Q: What does rVV10 give for SnSO4 in Pnma, no. 62?
A: The lattice parameter a is 8.583 Å, the b-axis length is 5.475 Å, the cell length c is 7.073 Å, the mass per unit volume is 4.292 g/cc, the mean nearest-neighbor separation is 1.647 Å and the d_min(O–first shell) is 1.481 Å.
When SnSO4 (Pnma) is measured, a = 8.799, b = 5.319, c = 7.115 Å (diffraction, on the paper's own axes) and the density is 4.185 g/cm³ (calculated from X-ray cell).

Task: estimate the DFT (PBEsol) result for SbTe3 in R3m, no. 160 (8 GPa).
Answer: lattice parameter a 3.753 Å, cell length c 25.53 Å, mass per unit volume 8.072 g/cc, mean nearest-neighbor separation 3.001 Å, d_min(Sb–first shell) 2.962 Å and maximum distance from Sb to its first-shell neighbors 2.998 Å

Q: What does PBE+D3(BJ) give for Bi3Te2S in P-3m1 (-0.8% biaxial strain in the (0001) plane)?
A: The lattice parameter a is 4.286 Å, the cell length c is 23.42 Å, the mass per unit volume is 8.150 g/cc, the mean nearest-neighbor separation is 2.986 Å, the d_min(Bi–first shell) is 2.774 Å and the maximum distance from Bi to its first-shell neighbors is 3.210 Å.
In the lab, unstrained Bi3Te2S (P-3m1) shows a = 4.316, c = 23.43 Å (X-ray diffraction). In the lab, unstrained Bi3Te2S (sulphotsumoite, P-3m1) shows a density of 8.13 g/cm³ (calculated from cell, X-ray).

Q: What does r2SCAN meta-GGA give for Cs4CdNi3F12 in R-3m, no. 166?
A: The lattice parameter a is 6.204 Å, the cell length c is 29.96 Å, the mass per unit volume is 5.228 g/cc, the mean nearest-neighbor separation is 2.235 Å, the d_min(Cd–first shell) is 2.257 Å and the maximum distance from Cd to its first-shell neighbors is 2.257 Å.
Measurements on Cs4CdNi3F12 (R-3m) find a = 6.21, c = 30 Å (diffraction).

Task: estimate the DFT (PBEsol) result for In5AlN6 in Cm, no. 8 (10 GPa).
Answer: lattice parameter a 12.49 Å, b-axis length 3.383 Å, cell length c 8.056 Å, mass per unit volume 6.915 g/cc, mean nearest-neighbor separation 2.024 Å and d_min(N–first shell) 1.862 Å

Q: What does DFT (PBE) give for ordered Ge0.5Sn0.5C in R3m, no. 160 (under uniaxial strain of +2.4% in the [0001] direction)?
A: The lattice parameter a is 3.417 Å, the cell length c is 17.96 Å, the mass per unit volume is 5.909 g/cc, the mean nearest-neighbor separation is 1.847 Å, the d_min(Ge–first shell) is 2.104 Å and the maximum distance from Ge to its first-shell neighbors is 2.104 Å.

Q: What does r2SCAN meta-GGA give for BaMnSb2 in I4/mmm, no. 139 (under uniaxial strain of -1.5% in the [110] direction)?
A: The lattice parameter a is 4.451 Å, the cell length c is 24.86 Å, the mass per unit volume is 5.876 g/cc, the mean nearest-neighbor separation is 3.055 Å, the d_min(Mn–first shell) is 2.765 Å and the maximum distance from Mn to its first-shell neighbors is 2.765 Å.
When unstrained BaMnSb2 (D023, I4/mmm) is measured, a = 4.53, c = 24.34 Å.

Q: What does PBE+D3(BJ) give for WMoC2O2 in Cm (-1% uniaxial strain along [010])?
A: The lattice parameter a is 12.39 Å, the b-axis length is 2.779 Å, the cell length c is 3.753 Å, the mass per unit volume is 8.633 g/cc, the mean nearest-neighbor separation is 1.624 Å and the d_min(W–first shell) is 2.088 Å.

Task: estimate the DFT (PBEsol) result for a two-dimensional (2D) nanosheet of PdTa2S5Se (+2% uniaxial strain along the shortest lattice vector).
Answer: lattice parameter a 3.313 Å, b-axis length 18.08 Å, mean nearest-neighbor separation 2.406 Å, thickness between the outermost atoms 3.579 Å, d_min(Pd–first shell) 2.316 Å and maximum distance from Pd to its first-shell neighbors 2.439 Å

Q: What does DFT (PBE) give for V10BSi6 in P-31m?
A: The lattice parameter a is 7.148 Å and the cell length c is 4.858 Å.

Task: estimate the DFT (PBE) result for MgZnO2 in Pmn21.
Answer: lattice parameter a 3.300 Å, b-axis length 5.669 Å, cell length c 5.241 Å, mass per unit volume 4.122 g/cc and mean nearest-neighbor separation 1.990 Å

Task: estimate the DFT (PBE) result for Mo4Cr2B in Fd-3m.
Answer: lattice parameter a 11.48 Å